First-principles data

Within HSE06, ordered In0.25Ga0.5Al0.25As (C2) is found to have a volume of 24 Å³ per atom.
Within PET-OMat-S+D3(BJ) (machine-learned potential), HgSe (C2) is found to have a volume of 26 Å³ per atom. As measured, HgSe (F-43m) has a volume of 28.15 Å³/atom (diffraction).
AlNi6Tl3Y2 (C2/m) was studied in PBEsol, where its volume equals 17 Å³ per atom.
Fe2Rh8Zn2Sn3Pb (I4/mmm) was studied in MACE-MPA-0 (machine-learned potential), where its volume equals 16 Å³ per atom.
Within r²SCAN, Y2NiPdSi (Cm) is found to have a volume of 19 Å³ per atom.
α-O2Pb was studied in PBEsol+D3(BJ), where its volume equals 13 Å³ per atom. In the lab, O2Pb (Pbcn) shows a volume of 13.49 Å³/atom (diffraction).
AuErRuSn (I-4m2) was studied in PET-OMat-S (machine-learned potential), where its volume equals 20 Å³ per atom.
MnO (P-62m) was studied in r²SCAN (remark: doubtful), where its volume equals 12 Å³ per atom. In the lab, MnO (Fm-3m) shows a volume of 10.96 Å³/atom (diffraction).
ordered Ga0.5Al0.5P0.5Sb0.5 (Cm) was studied in HSE06, where its volume equals 24 Å³ per atom.
Within r²SCAN, Al2N5Y3 (Immm) is found to have a volume of 12 Å³ per atom.
Within r²SCAN, Cu3VS2Te2 (Cmm2) is found to have a volume of 22 Å³ per atom.
AlBiO6Sr2 (I4/m) was studied in r²SCAN+rVV10, where its volume equals 12 Å³ per atom.